DFT results

r2SCAN meta-GGA gives Ta3Si [P42/n] (-0.8% uniaxial strain along [001]) a density of states N(E) averaged over approximately E_F ± 0.4 eV of 0.549 states/eV per atom, an energy relative to the unstrained structure of 0.939 meV/atom and an applied uniaxial stress (σ > 0 for tension) of -2.103 GPa. HSE06 hybrid DFT gives NbN [I41md] a computed minimum direct band gap of 1.138 eV. r2SCAN meta-GGA gives SnSi2Ge3 [Cm] (Cm order) a cell volume per atom of 23.6 Å³/atom. DFT-LDA predicts that PbSnSe2 [R-3m] has a cell volume per atom of 26.4 Å³/atom. DFT (PBEsol) predicts that GaAl3S6 [R-3] has a direction-averaged hole mass m_h (harmonic mean) of 0.690 mₑ. MACE-MPA-0 (machine-learned potential) gives SnPbZr2O6 [Pmm2] a cell volume per atom of 15.2 Å³/atom. In experiments on Li2TeO3 (C2/m), the volume is 27.53 Å³/atom (diffraction). r²SCAN+D3(BJ) predicts that Li2TeO3 [Cmm2] has a cell volume per atom of 14.2 Å³/atom. CHGNet 0.3.0 (machine-learned potential) gives W4GaAlC2 [P-6m2] (-1% uniaxial strain along [0001]) a cell volume per atom of 13.4 Å³/atom. Experimentally, PtAl (P213) has a formation enthalpy of -199.9 kJ/mol (quoted from the de Boer and Pretorius compilations). TPSS predicts that PtAl [R-3m] has an E_f of -0.78 eV per atom. HSE06 hybrid DFT gives CuCo4InS8 [F-43m] (at 4 GPa) a computed energy gap of 1.41 eV. In the lab, BaZrO3 (Pm-3m) at ambient pressure shows a = 4.19 Å. In the lab, BaZrO3 (cubic, Pm-3m) at ambient pressure shows a density of 6.26 g/cm³ (theoretical (X-ray) density). DFT (PBE) predicts that cubic barium zirconium oxide (external pressure of 3 GPa) has an a of 4.204 Å, a mass per unit volume of 6.180 g/cm^3, a mean nearest-neighbour distance of 2.276 Å, a smallest first-neighbour distance of oxygen of 2.102 Å, a distance from oxygen to the furthest atom in its first coordination sphere of 2.102 Å and a relative change in volume ΔV/V_0 of -1.899 %. In experiments on HfO2 (Fm-3m), the volume is 11.15 Å³/atom (diffraction). DFT-LDA gives cubic HfO2 [Fm-3m] a cell volume per atom of 10.4 Å³/atom. DFT (PBE) predicts that FeCo9 [P-6m2] (external pressure of 1.5 GPa) has a cell volume per atom of 10.8 Å³/atom. DFT (PBE) gives a nanosheet of MgSnS2 an E_f of -0.72 eV per atom. HSE06 hybrid DFT gives Sr2ZrRuO6 [I4/m] (-4.5% (001) biaxial strain) a net magnetization of 0.20 μB/atom. SevenNet-0 (machine-learned potential) predicts that HfZrPt6B [P4mm] has a cell volume per atom of 15.8 Å³/atom. DFT-LDA predicts that Al3B5N8 [P3m1] (external pressure of 1 GPa) has a computed energy gap of 0.00 eV. Measurements on NiTe (P63/mmc) find a formation enthalpy of -35.6 kJ/mol (hexagonal, 298 K). DFT (PBE) gives hexagonal nickel monotelluride (remark: doubtful: it includes the strain energy of another functional's geometry) an E_f of -0.01 eV per atom. HSE06@PBE predicts that HfZr3S8 [P1] has a computed minimum direct band gap of 2.082 eV. optB88-vdW predicts that AuLi3 [P4/mmm] (remark: doubtful: it includes the strain energy of another functional's geometry) has an E_f of -0.01 eV per atom. PBE+D3(BJ) predicts that GaB3N2P2 [Imm2] has a mass per unit volume of 2.801 g/cm^3, a mean nearest-neighbour distance of 1.705 Å, an a of 3.001 Å, a unit-cell parameter c of 5.092 Å and an average distance from the Ga site to its 3 nearest neighbors of 1.863 Å. DFT-LDA predicts that HgY [Pm-3m] has a density of states N(E) averaged over approximately E_F ± 0.2 eV of 1.101 states/eV per atom, a Fermi velocity averaged over the Fermi surface of 3.417 10⁵ m/s, a modulus of rigidity (Hill average) of 27.94 GPa, a Hill-averaged Young's modulus of 75.14 GPa, a stiffness matrix element C11 of 101.9 GPa and a stiffness matrix element C12 of 70.07 GPa. DFT (PBEsol) predicts that TiTaNbCo9 [P4mm] (+2.4% biaxial strain in the (001) plane) has a cell volume per atom of 11.6 Å³/atom. In the lab, BaTiO3 (Pm-3m) shows a volume of 12.86 Å³/atom (diffraction). PET-OMAD-S (machine-learned potential) predicts that cubic barium metatitanate [Pm-3m] has a cell volume per atom of 12.6 Å³/atom.